{"formula": "YVO4", "sg": "#141", "xc": "DFT-HSE06", "static dielectric constant": 11.5, "experiment": "static permittivity 11.03 (polycrystal, microwave TE01δ resonator)"}
{"formula": "NdPO4", "sg": "P21/c", "xc": "RPBE", "static dielectric constant": 13.4, "experiment": "static permittivity 10.3 (ceramic, microwave frequency)"}
{"formula": "InBr", "sg": "#63", "xc": "DFT-PBEsol", "static dielectric constant": 41.3, "experiment": "static permittivity 34.7"}
{"formula": "double perovskite Sr2AlNbO6", "xc": "HSEsol", "static dielectric constant": 25.2, "experiment": "static permittivity 18.7 (polycrystal, 90 K, capacitance bridge)"}
{"formula": "chalcopyrite ZnSnP2", "sg": "I-42d", "xc": "DFT-r2SCAN", "static dielectric constant": 12.8, "experiment": "static permittivity 10 (chalcopyrite, 300 K)"}
{"formula": "hexagonal LiIO3", "xc": "HSEsol", "static dielectric constant": 7.6, "experiment": "static permittivity 6.6 (for longitudinal-wave transducer element)"}
{"formula": "aragonite CaCO3", "sg": "#62", "xc": "DFT-r2SCAN", "static dielectric constant": 9.1, "experiment": "static permittivity 8.67 (aragonite, at 1 MHz)"}
{"formula": "orthorhombic CaTa2O6", "xc": "revPBE", "static dielectric constant": 58.8, "experiment": "CaTa2O6 (phase not stated): static permittivity 21.2 (microwave dielectric ceramic)"}